Compound  Symmetry  Case  Method  Remark  Result  observed
orthorhombic BaSi2  Pnma  Pt substituting for Si (site 2 of 3), 1 in 16  MS1  -  theoretical widest gap near the Fermi level 0.487 eV; theoretical gap between filled and empty levels 0.000 eV  undoped BaSi2 (orthorhombic, BaSi2 type, Pnma): band gap 1.3 eV (300 K, indirect; one of two listed values)
Mg2C3  Pnnm  Zn-on-C substitution (ZnC) (2-fold site), on 1 of 24 sublattice sites  DFT (r2SCAN)  -  theoretical widest gap near the Fermi level 1.373 eV; theoretical gap between filled and empty levels 0.000 eV  -
KB3H8  P21/m  -  PBEsol+D3(BJ)  -  theoretical widest gap near the Fermi level 5.746 eV; theoretical gap between filled and empty levels 5.746 eV  -
Y3Sc2In3N8  C2/m  neutral Y vacancy (site 1 of 2), 32-atom cell  hybrid DFT (HSE06)  doubtful: the moment doesn't fit the electron count, so bands are partly filled on this k-mesh  theoretical widest gap near the Fermi level 1.643 eV; theoretical gap between filled and empty levels 0.000 eV; net spin moment of the cell 2.5 μB; largest spin moment on one atom 0.554 μB  -
Pt3Se4Te2  -  neutral Pt vacancy (next to 3 Se and 3 Te) in a sheet, 27-atom cell  DFT-PBEsol  -  theoretical widest gap near the Fermi level 0.315 eV; theoretical gap between filled and empty levels 0.315 eV  -
ScSb3S6  P21/m  -  r2SCAN+D3(BJ)  -  theoretical widest gap near the Fermi level 0.988 eV; theoretical gap between filled and empty levels 0.988 eV  -
GaN  P42/mnm  neutral interstitial Cu atom (Cu_{i}), 32-atom host supercell  DFT-PBEsol  -  theoretical widest gap near the Fermi level 1.388 eV; theoretical gap between filled and empty levels 0.000 eV  undoped GaN (wurtzite, P63mc): band gap 3.42 eV
chalcopyrite CdGeP2  I-42d  -  hybrid DFT (HSE06)  -  theoretical widest gap near the Fermi level 1.667 eV; theoretical gap between filled and empty levels 1.667 eV  band gap 1.8 eV (chalcopyrite, 298 K)
zinc-blende GaSb  F-43m  -  r2SCAN+rVV10  -  theoretical widest gap near the Fermi level 0.515 eV; theoretical gap between filled and empty levels 0.515 eV  band gap 0.67 eV (zincblende, 300 K)
Ge2Si  Cm  -  DFT (r2SCAN)  -  theoretical widest gap near the Fermi level 0.431 eV; theoretical gap between filled and empty levels 0.431 eV  -
CdTlN3O6  R3  Se-on-O substitution (SeO) (site 1 of 2), with 4.17% selenium  DFT-PBEsol  doubtful: the cell isn't fully relaxed  theoretical widest gap near the Fermi level 1.248 eV; theoretical gap between filled and empty levels 1.248 eV  -
Ag3CuF8  R-3m  Cd-on-Cu substitution (CdCu), on 1 of 4 sublattice sites  hybrid DFT (HSE06)  -  theoretical widest gap near the Fermi level 0.569 eV; theoretical gap between filled and empty levels 0.148 eV; net spin moment of the cell 3 μB; largest spin moment on one atom 1.240 μB  -
ilmenite-type ZnSiO3  R-3  Bi-on-Zn substitution (BiZn), on 1 of 8 sublattice sites  v2-sregTM  -  theoretical widest gap near the Fermi level 3.137 eV; theoretical gap between filled and empty levels 0.000 eV  -
titanite-type CaAlTaO5  -  Hg-on-Al substitution (HgAl), on 1 of 4 sublattice sites  hybrid DFT (HSE06)  -  theoretical widest gap near the Fermi level 3.356 eV; theoretical gap between filled and empty levels 0.955 eV; net spin moment of the cell 1 μB; largest spin moment on one atom 0.318 μB  -
Cd5STe4  Cm  Se-on-Te substitution (SeTe) (site 4 of 4), on 1 of 12 sublattice sites  mBEEF  -  theoretical widest gap near the Fermi level 1.082 eV; theoretical gap between filled and empty levels 1.082 eV  -
Cs2SrCdAs2  P-4m2  P-on-As substitution (PAs), on 1 of 16 sublattice sites  r2SCAN+rVV10  -  theoretical widest gap near the Fermi level 1.035 eV; theoretical gap between filled and empty levels 1.035 eV  -
ilmenite-type MgGeO3  R-3  Nb substituting for Ge, 1 in 8  hybrid DFT (HSE06)  -  theoretical widest gap near the Fermi level 3.872 eV; theoretical gap between filled and empty levels 1.876 eV; net spin moment of the cell 1 μB; largest spin moment on one atom 0.741 μB  undoped MgGeO3 (Pbca): optical gap 5.68 eV (polycrystal, 295 K, diffuse reflectance)
MgZn5S3Te3  P3m1  neutral S vacancy defect (VS) (site 1 of 3), 36-atom host supercell  hybrid DFT (HSE06)  -  theoretical widest gap near the Fermi level 1.374 eV; theoretical gap between filled and empty levels 1.374 eV  -
RbAgO2  Pmmm  -  HSEsol  -  theoretical widest gap near the Fermi level 2.318 eV; theoretical gap between filled and empty levels 2.318 eV  -
BiGaO3  Pnma  neutral Ga vacancy defect (VGa), 40-atom host supercell  DFT (r2SCAN)  -  theoretical widest gap near the Fermi level 2.545 eV; theoretical gap between filled and empty levels 0.000 eV  -
SrAuO2  C2/m  neutral O vacancy defect (VO) (4-fold site), 24-atom host supercell  GW (G0W0 from r2SCAN)  -  theoretical widest gap near the Fermi level 2.446 eV; theoretical gap between filled and empty levels 2.446 eV  -
KCrS2  R3m  -  DD-RSH-CAM  -  theoretical widest gap near the Fermi level 2.741 eV; theoretical gap between filled and empty levels 2.741 eV; largest spin moment on one atom 3.211 μB  KCrS2 (R-3m): ordered moment 3.04 μB (for Cr, by neutron scattering)
HfVBr6  P-31m  S-on-Br substitution (S_{Br}), on 1 of 18 sublattice sites  r2SCAN0  doubtful: the run may have ended in a false, metastable or unconverged electronic or spin state  theoretical widest gap near the Fermi level 2.426 eV; theoretical gap between filled and empty levels 2.426 eV; net spin moment of the cell 6 μB; largest spin moment on one atom 2.622 μB  -
Cd2Zn5S7  R3m  P-on-S substitution (PS) (site 5 of 7), on 1 of 21 sublattice sites  vdW-DF-C09  -  theoretical widest gap near the Fermi level 1.447 eV; theoretical gap between filled and empty levels 0.000 eV  -
BaNiO3  P63mc  Sc-on-Ba substitution (ScBa), on 1 of 6 sublattice sites  vdW-DF-cx  -  theoretical widest gap near the Fermi level 0.757 eV; theoretical gap between filled and empty levels 0.000 eV  -
Cs4AuCuAs2  C2/m  -  OFR2  -  theoretical widest gap near the Fermi level 1.020 eV; theoretical gap between filled and empty levels 1.020 eV  -
CdZn3S2Te2  Pm  neutral Cd self-interstitial (Cd_{i}), 32-atom host supercell  revM06  -  theoretical widest gap near the Fermi level 2.400 eV; theoretical gap between filled and empty levels 2.400 eV  -
MgCdHgS3  P3m1  Al-on-Cd substitution (AlCd) (site 1 of 2), on 1 of 8 sublattice sites  DFT-PBEsol  -  theoretical widest gap near the Fermi level 0.429 eV; theoretical gap between filled and empty levels 0.000 eV  -
CdSiAsP  I212121  neutral As-on-P antisite defect (AsP), 32-atom host supercell  HSE12  -  theoretical widest gap near the Fermi level 2.046 eV; theoretical gap between filled and empty levels 2.046 eV  -
ThP2S6  P42/m  neutral S vacancy defect (VS) (2-fold site), 36-atom host supercell  AM05  -  theoretical widest gap near the Fermi level 2.139 eV; theoretical gap between filled and empty levels 2.139 eV  -
CdHgZnS3  Pmm2  neutral H interstitial, 24-atom cell  hybrid DFT (HSE06)  -  theoretical widest gap near the Fermi level 1.489 eV; theoretical gap between filled and empty levels 0.000 eV  -
MgCd5Se2Te4  P3m1  neutral Se vacancy defect (VSe) (site 2 of 2), 36-atom host supercell  DSH  -  theoretical widest gap near the Fermi level 1.924 eV; theoretical gap between filled and empty levels 1.924 eV  -